Computed values

## CdZn$_{2}$Se$_{3}$ (No. 156), at 1.5 GPa
SCAN+rVV10 results
V/N: 23.7 Å3/atom

## MoP (P-6m2), -2% biaxial strain in the (11-20) plane
BLYP results
V/N: 15.0 Å3/atom
observed: unstrained MoP (P-6m2): volume 14.35 Å³/atom (diffraction)

## Ta$_{4}$InC$_{2}$P (No. 187)
HSEsol results
V/N: 14.2 Å3/atom

## Y$_{2}$Ag$_{3}$ (No. 139)
GAM results
V/N: 24.1 Å3/atom

## BaCoPtP$_{2}$ (No. 119)
SevenNet-l3i5 (machine-learned potential) results
V/N: 19.8 Å3/atom

## PtSBr2 (P21/m)
r2SCAN+rVV10 results
V/N: 24.8 Å3/atom

## TaNiGa (No. 216), -1% biaxial strain parallel to (001)
optB88-vdW results
V/N: 15.5 Å3/atom

## CsClF6 (R-3m), +2% uniaxial strain along [11-20]
HISS results
V/N: 19.1 Å3/atom

## Ta$_{2}$CrMn$_{2}$Re (No. 12)
PET-OMat-S (machine-learned potential) results
V/N: 14.2 Å3/atom

## Pd$_{4}$Se (No. 114), +3.6% axial strain in the [001] direction
PET-OMAD-S (machine-learned potential) results
V/N: 15.5 Å3/atom

## CdGa$_{4}$P$_{4}$Te (No. 160)
r2SCAN+D3(BJ)-ATM results
V/N: 22.3 Å3/atom

## In$_{4}$AlN$_{2}$Sb$_{3}$ (No. 160)
r2SCAN+SOC results
V/N: 25.2 Å3/atom

## BaSrGa$_{4}$ (No. 191)
r²SCAN results
V/N: 27.2 Å3/atom

## InSbTe$_{2}$ (No. 123)
MS-B86bl results
V/N: 30.6 Å3/atom

## zinc-blende mercury selenide, -2% biaxial strain parallel to (111)
MS1 results
V/N: 28.8 Å3/atom
observed: unstrained HgSe (F-43m): volume 28.07 Å³/atom (diffraction)

## TiTaN2 (P-3m1)
optB88-vdW results
V/N: 10.4 Å3/atom

## CrVMoWC2 (No. 99)
vdW-DF3-opt1 results
V/N: 11.0 Å3/atom

## YCo$_{2}$Si$_{2}$ (No. 139)
PET-OMat-S (machine-learned potential) results
V/N: 14.6 Å3/atom

## Cs$_{3}$Au$_{3}$P$_{2}$ (No. 166)
PET-OMat-S (machine-learned potential) results
V/N: 34.1 Å3/atom

## RbCdYBr$_{6}$ (No. 149)
r2SCAN-L results
V/N: 37.2 Å3/atom

## Cd$_{2}$PbS$_{2}$Te (No. 119)
r2SCAN+rVV10 results
V/N: 31.4 Å3/atom

## MgY$_{2}$S$_{3}$ (No. 164)
GGA-PBEsol results
V/N: 19.5 Å3/atom

## Hf$_{2}$MoPt (No. 225)
HSE06 results
V/N: 17.8 Å3/atom

## Au$_{2}$Br$_{3}$Cl (No. 6), at 8 GPa
LDA results
V/N: 19.9 Å3/atom

## Y2ZnC (P63/mmc)
GGA-PBEsol results
V/N: 20.2 Å3/atom

## Ge$_{4}$S$_{7}$Te (No. 6)
vdW-DF3-opt1 results
V/N: 20.8 Å3/atom

## Pb$_{3}$Zn$_{2}$Se$_{5}$ (No. 12)
GGA-PBEsol results
V/N: 26.6 Å3/atom

## ZrRh2Ga (I4/mmm)
LAK results
V/N: 16.3 Å3/atom

## Mo4Si2CN (P-3m1)
r²SCAN results
V/N: 12.6 Å3/atom

## NbCoSi (No. 216), +4.5% axial strain in the [111] direction
LDA results
V/N: 14.4 Å3/atom

## Si$_{3}$C (No. 115), -0.8% biaxial strain parallel to (001)
r²SCAN results
V/N: 14.5 Å3/atom

## PtCuAl2 (Cmme)
r²SCAN results
V/N: 13.7 Å3/atom